When lithium zinc gallium oxide (LiZn2GaO4) [Pc, No. 7] is calculated with DFT-r2SCAN, the average volume per atom is 11 Å3/atom.
We ran DFT-r2SCAN on KCuH2 [I4/mcm] and found that its average volume per atom is 16 Å3/atom.
We ran DFT-PBE on Mg2 S2 Se3 Zr2 [P-3m1, No. 164] and found that its average volume per atom is 23 Å3/atom.
When NdTaO4 [P21/c] is calculated with DFT-PBEsol, the average volume per atom is 13 Å3/atom. In the lab, NdTaO4 (C2/c) shows a volume of 13.06 Å³/atom (diffraction).
When β-Ag2HgI4 is calculated with r2SCAN+rVV10, the average volume per atom is 36 Å3/atom. Experimentally, it has a volume of 36.01 Å³/atom (diffraction).
When Al1 Br1 S1 [Pca21, No. 29] is calculated with r2SCAN+rVV10, the average volume per atom is 26 Å3/atom.
When H1 Te2 Y2 [P-6m2, No. 187] is calculated with r2SCAN+rVV10, the average volume per atom is 23 Å3/atom.
When cesium lithium antimonide (CsLi2Sb) [Pmmn, No. 59] is calculated with DFT-r2SCAN, the average volume per atom is 32 Å3/atom.
When rubidium aluminum sulfide (RbAlS8) [I-4, No. 82] is calculated with r2SCAN+rVV10, the average volume per atom is 29 Å3/atom.
When Lu2IrAu intermetallic [P4/mmm, No. 123] is calculated with r2SCAN+rVV10, the average volume per atom is 20 Å3/atom.
When Mg2HgIn [P4/mmm] is calculated with DFT-r2SCAN, the average volume per atom is 22 Å3/atom.
We ran DFT-r2SCAN on YCuSn intermetallic [P63mc, No. 186] and found that its average volume per atom is 22 Å3/atom.
We ran r2SCAN+rVV10 on Pd4Zn3I [I4/mmm] and found that its average volume per atom is 17 Å3/atom.
We ran r2SCAN+rVV10 on La2InBi4 intermetallic [P-4m2, No. 115] and found that its average volume per atom is 33 Å3/atom.
We ran DFT-HSE06 on TlBiO2 [P2/c] and found that its average volume per atom is 24 Å3/atom.
When Ir1 Sb1 Te1 [Pmn21, No. 31] is calculated with r2SCAN+rVV10, the average volume per atom is 23 Å3/atom.
When rubidium platinum antimonide (Rb2PtSb2) [Cmcm, No. 63] is calculated with r2SCAN+rVV10, the average volume per atom is 35 Å3/atom.
We ran DFT-r2SCAN on sodium gallium aluminum fluoride (Na3GaAl2F12) [C2, No. 5] and found that its average volume per atom is 13 Å3/atom.
We ran DFT (LDA) on lithium yttrium molybdenum oxide (LiYMo3O8) [P3m1, No. 156] and found that its average volume per atom is 11 Å3/atom.
We ran DFT-r2SCAN on magnesium rhodium phosphide (MgRh6P4) [P-6m2, No. 187] (spin-restricted) and found that its average volume per atom is 14 Å3/atom. Experiment gives MgRh6P4 (P-6m2) a volume of 13.69 Å³/atom (diffraction).
When vacancy-ordered double perovskite Rb2HfBr6 [Fm-3m] is calculated with r2SCAN+rVV10, the average volume per atom is 33 Å3/atom.
We ran DFT-r2SCAN on barium silver antimonide (BaAg2Sb2) [P4/nmm, No. 129] and found that its average volume per atom is 27 Å3/atom.
When lithium nickel manganese oxide (Li10Ni2Mn3O15) [C2/m, No. 12] is calculated with r2SCAN+U, the average volume per atom is 8 Å3/atom.
We ran r2SCAN+rVV10 on Se1 Ta1 Te1 [Cm, No. 8] and found that its average volume per atom is 25 Å3/atom.
We ran DFT-r2SCAN on AcOsN2 [P4/mmm] and found that its average volume per atom is 15 Å3/atom.
We ran DFT-r2SCAN on CsAu2Ga intermetallic [R-3m, No. 166] and found that its average volume per atom is 30 Å3/atom.
When lutetium selenide (LuSe3) [P4/nmm, No. 129] is calculated with r2SCAN+rVV10, the average volume per atom is 23 Å3/atom.
We ran HSE06+D3 on In1 S3 Sb1 [Pnma, No. 62] and found that its average volume per atom is 22 Å3/atom.
We ran rev-vdW-DF2 on Ti2NCl2 [R-3m] and found that its average volume per atom is 15 Å3/atom.
When matlockite-type BiOCl is calculated with r2SCAN+rVV10, the average volume per atom is 19 Å3/atom. Experimentally, it has a volume of 18.52 Å³/atom (diffraction).
We ran DFT-r2SCAN on LiLuTl6 intermetallic [Fm-3m, No. 225] and found that its average volume per atom is 26 Å3/atom.
When strontium calcium phosphide (SrCa2P2) [P-3m1, No. 164] is calculated with DFT-r2SCAN, the average volume per atom is 29 Å3/atom.